MgCr2Nb2O9 in Cmc21 | PBE+U | mean atomic volume 12.3 Å^3/atom
Cs2MgH2F2 in I4/mmm, -1.5% uniaxial strain along [001] | DFT-LDA | mean atomic volume 17.5 Å^3/atom
IrNi3GeSi3 in Pm | BLYP | mean atomic volume 14.2 Å^3/atom
CoNbZrLi in Pmm2 | DFT-LDA | mean atomic volume 14.9 Å^3/atom
Hf3ZrN4 in Pm-3m | DFT (PBEsol) | mean atomic volume 11.5 Å^3/atom
ZnIn2Te4 in I-4, +1% biaxial strain in the (001) plane | PET-OMAD-S (machine-learned potential) | mean atomic volume 33.0 Å^3/atom
Ga$_2$SbAs in P3m1, +3% biaxial strain parallel to (0001) | PET-MAD-S 1.6 (machine-learned potential) | mean atomic volume 27.1 Å^3/atom
WTiO$_5$ in Pmn2$_1$, under uniaxial strain of +1% in the [010] direction | DFT (PBE) | mean atomic volume 13.6 Å^3/atom
tetragonal PbTiO3 in P4mm, +1.6% biaxial strain in the (110) plane | DFT-LDA | mean atomic volume 12.4 Å^3/atom; vs measured: unstrained PbTiO3 (P4mm): volume = 12.68 Å³/atom (298 K, diffraction)
AlInPAs in Pmm2, under uniaxial strain of +2% in the [100] direction | DFT (PBEsol) | mean atomic volume 24.2 Å^3/atom
Al$_3$Pt in P4/mmm | EAM (force field) | mean atomic volume 15.6 Å^3/atom
Hf$_4$S$_7$Se in P3m1 | PET-MAD-S 1.6+D3(BJ) (machine-learned potential) | mean atomic volume 22.7 Å^3/atom
Zn$_6$AgAu in R$\bar{3}$m | PET-OMAD-S (machine-learned potential) | mean atomic volume 14.6 Å^3/atom
PbGe$_2$SiO$_8$ in P2 | DFT (PBEsol) | mean atomic volume 10.1 Å^3/atom
Cd$_2$SeTe in R$\bar{3}$m | SevenNet-l3i5 (machine-learned potential) | mean atomic volume 26.2 Å^3/atom
AlRu$_8$W$_3$ in R3m | r2SCAN meta-GGA | mean atomic volume 14.8 Å^3/atom
MoNbN$_2$ in P$\bar{6}$m2 | DFT (PBE) | mean atomic volume 10.6 Å^3/atom
Ti3Mn3Sn2 in P-6m2, +1% uniaxial strain along [0001] | DFT (PBE) (remark: doubtful) | mean atomic volume 16.6 Å^3/atom
Co$_7$Mn in P4/mmm | MEAM (force field) | mean atomic volume 11.1 Å^3/atom
NiCo$_3$Ge$_4$ in R3, -1.6% biaxial strain parallel to (0001) | DFT-LDA | mean atomic volume 11.5 Å^3/atom
InGaSe2 in P-6m2 | PET-OMAD-S+D3(BJ) (machine-learned potential) | mean atomic volume 25.1 Å^3/atom
Li$_5$FBr$_4$ in I4/mmm | SevenNet-0 (machine-learned potential) | mean atomic volume 20.2 Å^3/atom
Sn5Si7 in Cm | PET-OMat-S (machine-learned potential) | mean atomic volume 26.3 Å^3/atom
Sr2TiPbO6 in Amm2, at 12 GPa | DFT (PBE) | mean atomic volume 13.1 Å^3/atom
Sn$_3$TiS$_8$ in R$\bar{3}$m, under uniaxial strain of +1% in the [11$\bar{2}$0] direction | DFT (PBEsol) | mean atomic volume 22.3 Å^3/atom
wurtzite MgTe, +2% biaxial strain parallel to (0001) | DFT (PBEsol) | mean atomic volume 34.6 Å^3/atom; vs measured: unstrained MgTe (P63mc): volume = 32.42 Å³/atom (diffraction)
BaPbHf2O6 in P4/mmm | DFT (PBEsol) | mean atomic volume 14.1 Å^3/atom
NbInS$_4$ in R$\bar{3}$m, at 5 GPa | DFT-LDA | mean atomic volume 18.5 Å^3/atom
FeRuAl$_2$O$_6$ in R3 | PET-OMat-S (machine-learned potential) | mean atomic volume 9.9 Å^3/atom
NiPrAs in P6$_3$/mmc | DFT (PBE) | mean atomic volume 20.2 Å^3/atom
MoRu$_2$Ge$_2$Si$_4$ in Cm | DFT (PBEsol) | mean atomic volume 14.3 Å^3/atom
V$_3$TiO$_8$ in Cmmm | DFT (PBEsol) | mean atomic volume 9.8 Å^3/atom